Calculated properties

tetragonal LaNi₂P₂ (I4/mmm) (+1.2% [110]/[001] shear strain) was studied in PBE, where its average distance from each atom to its closest neighbor equals 2.462 Å, its d_min(Ni–first shell) equals 2.305 Å and its d_max from Ni to its first coordination shell equals 2.317 Å.
Within PBE, tetragonal NaLaSn₂O₆ (P4/mmm) (9 GPa) (remark: doubtful) is found to have a unit-cell edge length a of 3.982 Å, a lattice parameter c of 8.096 Å, an average distance from each atom to its closest neighbor of 2.153 Å and a mean Sn-site bond distance (CN = 6) of 2.016 Å.
A sheet of Bi2Se2Te was studied in PBEsol, where its average in-plane Young's modulus of the sheet equals 55.28 N/m.
TbNiAs2 (P4/nmm) was studied in PBE, where its V/N equals 18.5 Å^3/atom.
Within PBE+D3, a 2D sheet of BiTeCl (uniaxial Δa/a_0 = +0.8%, with a the shortest lattice vector) is found to have a softest optical mode frequency at q = 0 (negative if unstable) of 95.88 1/cm.
γ-GaSe (R3m) was studied in HSE06@PBE (remark: doubtful: the step to a band edge, which was taken from another method's bands, may not hold here), where its calculated band gap equals 1.37 eV. As measured, GaSe (R3m) has a band gap of 2.01 eV (295 K, photoluminescence peak).
15R-ZnS was studied in SevenNet-0 (machine-learned potential), where its energy difference ΔE with respect to the P63mc phase equals -0.57 meV/atom.
trigonal Ge₂Sb₂S₅ (P3̄m1) was studied in PBE (remark: doubtful: it includes the strain energy of another functional's geometry), where its ΔE_f equals -0.22 eV per atom.
cubic ZrN (Fm3̄m) (in the TiN lattice) was studied in PBE, where its electronic density of states near the Fermi level (within about 0.2 eV) equals 0.259 states/eV per atom and its mean Fermi velocity ⟨v_F⟩ equals 12.29 10⁵ m/s.
Within PBE, cubic NdRh₃C (Pm3̄m) (ε_biax = -1.5% in the (001) plane) (remark: doubtful) is found to have an electronic density of states near the Fermi level (within about 0.2 eV) of 4.477 states/eV per atom.
Within PET-OMat-S (machine-learned potential), orthorhombic PdNiS₂ (Pmm2) (remark: without LO-TO splitting) is found to have a highest phonon wavenumber at q = 0 (without LO–TO splitting) of 408 1/cm.
Within r2SCAN, wurtzite CuCl (ε_biax = -1.5% in the (0001) plane) is found to have a calculated band gap of 1.12 eV. When unstrained CuCl (F-43m) is measured, the band gap is 3.31 eV.
orthorhombic HfTi₃O₈ (Immm) (ε_biax = +1.5% in the (001) plane) was studied in AM05, where its V/N equals 11.1 Å^3/atom.
tetragonal InGaP₂ (P4̄m2) (in the InGaAs₂ lattice) was studied in r2SCAN, where its calculated min. direct gap equals 0.399 eV. When unstrained InGaP2 (alloy, F-43m) is measured, the band gap is 1.9 eV (295 K).
Si2GeSn (Pmm2) (+2% biaxial strain in the (001) plane) was studied in PBE, where its softest optical mode frequency at q = 0 (negative if unstable) equals 82.39 1/cm.
rhombohedral PbRe₂O₆ (R3̄m) (+2.4% [0001] uniaxial strain) was studied in r2SCAN (remark: doubtful), where its electronic density of states near the Fermi level (within about 0.4 eV) equals 0.388 states/eV per atom.
monoclinic ScAl₅N₆ (C2/m) (+2% [010] uniaxial strain) was studied in HSE06, where its calculated min. direct gap equals 4.417 eV.
cubic TiMoCo₄ (F4̄3m) was studied in TPSS, where its electronic density of states near the Fermi level (within about 0.2 eV) equals 1.720 states/eV per atom.
orthorhombic Re₂MoO₉ (Cmmm) was studied in PBEsol (remark: doubtful), where its ΔE_f equals -1.76 eV per atom.
Within PET-OMAD-S (machine-learned potential), monoclinic HfPt₃Si₄ (Pm) is found to have a bulk modulus B_0 of 165 GPa.
Within PBE, tetragonal RbPbI₂Br (P4/mmm) is found to have a unit-cell edge length a of 6.408 Å, a lattice parameter c of 5.958 Å, a ρ of 4.252 g/cm^3, an average distance from each atom to its closest neighbor of 3.348 Å, a d_min(I–first shell) of 3.204 Å and a d_max from I to its first coordination shell of 3.204 Å.
orthorhombic In₂Ga₂AsSb₃ (Pmm2) was studied in PET-OMat-S (machine-learned potential), where its elastic Debye temperature θ_D equals 216.0 K.
orthorhombic W₄Mo₃ (Fmm2) (ε_biax = -0.5% in the (001) plane) was studied in PBEsol, where its d_max from Mo to its first coordination shell equals 2.727 Å and its strain along the (001) plane normal equals 0.445 %.
Within rev-vdW-DF2, tetragonal Al₃P₂As (I4̄m2) is found to have a harmonic average of the effective mass of holes over crystal directions of 0.308 m0, a G_Hill of 44.72 GPa, a VRH-averaged elastic modulus E of 112.6 GPa, an elastic tensor component C11 of 146.6 GPa and an elastic tensor component C12 of 29.60 GPa.